Calculations on trigonal ordered Sc0.5Al0.5N [P3m1] with HSE yield a theoretical lowest direct bandgap of 4.517 eV. With SevenNet-l3i5+D3(BJ) (machine-learned potential), we obtain for tetragonal Cu10Hg2S13Sb4 [I-42m] ((001) in-plane biaxial strain of +1%) a mean atomic volume of 19.3 Å^3/atom. Calculations on FePt2Ni9 [Cmmm] with GGA-PBE yield a mean atomic volume of 11.9 Å^3/atom. With MACE-MPA-0+D3(BJ) (machine-learned potential), we obtain for Y2InGaO6 [P-6m2] a mean atomic volume of 13.5 Å^3/atom. Calculations on spinel silicon nitride with DFT-LDA yield a polycrystalline shear modulus in the Voigt-Reuss-Hill approximation of 268.2 GPa, an aggregate Young's modulus Y (VRH) of 625.6 GPa, a c11 of 551.9 GPa, a c12 of 193.0 GPa and a c44 of 351.0 GPa. As measured, Si3N4 (Fd-3m) has a shear modulus of 148 GPa (γ, spinel, nanoindentation) and a Young's modulus of 583.8 GPa (cubic spinel (gamma), ceramic, Brillouin scattering). Calculations on hexagonal Mo2N3W [P-6m2] with rSCAN yield a DOS within ~0.2 eV of EF of 0.532 states/eV per atom. With rVV10, we obtain for monoclinic ordered PtS0.5Se1.5 [Pm] (Pm configuration, 33% heteroatomic pairs) a DOS within ~0.4 eV of EF of 0.198 states/eV per atom. With r²SCAN, we obtain for tetragonal ordered Sn0.25Si0.75 [P-4m2] a mean atomic volume of 23.4 Å^3/atom. With PBE+D3(BJ), we obtain for orthorhombic WO3 (tungstic oxide) [Cmcm] a mean atomic volume of 16.3 Å^3/atom. Measurements on WO3 (P21/c) find a volume of 13.24 Å³/atom (diffraction). With GGA-PBE, we obtain for α-quartz SiO2 [P3221] (-1.5% biaxial strain in the (0001) plane) a theoretical band gap Eg of 5.75 eV. When unstrained SiO2 (quartz, P3121) is measured, the band gap is 9.0 eV (approximate). With GGA-PBEsol, we obtain for Ge (germanium) a crystal density of 5.289 g cm⁻³, an average distance from each atom to its closest neighbor of 2.456 Å, an a-axis length of 5.671 Å and a ⟨d⟩ from the Ge site to its 4 NNs of 2.456 Å. Experimentally, it has a density of 5.32 g/cm³ (fcc, 293 K) and a = 5.658 Å (diamond, table headed low temperature). Calculations on orthorhombic Ge2N4Si [Imma] (+5.4% [001]/[100] shear strain) with HSE yield a theoretical band gap Eg of 3.36 eV. With GW (G0W0 from PBE), we obtain for RbTaO3 [Amm2] a theoretical lowest direct bandgap of 4.353 eV. With DFT-LDA, we obtain for hexagonal As2BiCd3Sb [P-6m2] a mean atomic volume of 32.3 Å^3/atom. With PBE+D3, we obtain for tetragonal AsCu3Se4 [I-42m] ((001) in-plane biaxial strain of +2%) a DOS within ~0.2 eV of EF of 0.323 states/eV per atom. With GGA-PBEsol, we obtain for tetragonal Bi2EuMn [P4/nmm] (in the CaMnBi2 lattice) a maximum local spin moment of 6.534 μB. In experiments on unstrained Bi2EuMn (tetragonal layered, I4/mmm), the ordered moment is 6.4 μB (single crystal, for Eu, 1.4 K, high-field magnetisation).